{"formula": "PdCoO2 delafossite (11-20)", "case": "7.0 Å film", "xc": "DFT-LDA", "D(E) averaged from about 0.2 eV below to about 0.2 eV above EF [states/eV per atom]": 0.631}
{"formula": "HfTiO4 (001)", "sg": "#13", "case": "10.2 Å film", "xc": "PBEsol0", "calculated band gap Eg [eV]": 5.2, "measured": "HfTiO4 (orthorhombic, Pbcn): optical gap = 3.42 eV (film, annealed, indirect allowed transition, XPS Hf:Ti 0.38:0.62, optical absorption)"}
{"formula": "InGaSeTe", "sg": "R3m", "xc": "DFT-LDA", "mean atomic volume [Å^3/atom]": 29}
{"formula": "WMo3Se8", "sg": "#187", "case": "neutral W_Mo (site 1 of 2), 36-atom cell", "xc": "HSE06@PBE", "calculated largest spacing between adjacent energy levels near the Fermi level [eV]": 1.224, "calculated energy of the lowest unoccupied state relative to the highest occupied state [eV]": 1.224}
{"formula": "Mg3Cd5Zn2S6Se4", "sg": "P1", "xc": "GGA-PBE", "hole eff. mass (directional harmonic avg.) [m0]": 0.671}
{"formula": "Au2BrI", "sg": "Amm2", "case": "Se substituting for Br, 1 in 8", "xc": "vdW-DF-C09", "D(E) averaged from about 0.4 eV below to about 0.4 eV above EF [states/eV per atom]": 0.258}
{"formula": "BaCaZr2O6", "sg": "#44", "xc": "GGA-PBE", "calculated band gap Eg [eV]": 3.7}
{"formula": "In3Ga3PAs5", "sg": "#146", "case": "neutral P_In (site 2 of 3), 24-atom cell, from the pure elements", "xc": "GGA-PBEsol", "formation energy E_f [eV]": 1.7}
{"formula": "CaIn2", "sg": "#194", "case": "neutral v_Ca, 36-atom cell, In-rich", "xc": "PET-MAD-S 1.6 (machine-learned potential)", "formation energy E_f [eV]": 0.2}
{"formula": "wurtzite BP", "sg": "#186", "xc": "AM05", "remark": "doubtful: it includes the strain energy of another functional's geometry", "formation energy from the elements [eV/atom]": -0.4, "measured": "BP (cubic, F-43m): formation enthalpy = -27.6 kcal/mol (298 K)"}
{"formula": "Si2N2O", "sg": "Cmc21", "case": "(110) surface, 14.2 Å film", "xc": "PBE+D2", "remark": "doubtful: it includes the strain energy of another functional's geometry", "surface energy [J m-2]": 2.0}
{"formula": "Nb (110)", "sg": "#229", "case": "9.4 Å film", "xc": "GGA-PBE", "electron work function [eV]": 4.5, "measured": "work function = 4.63 eV ((110) face)"}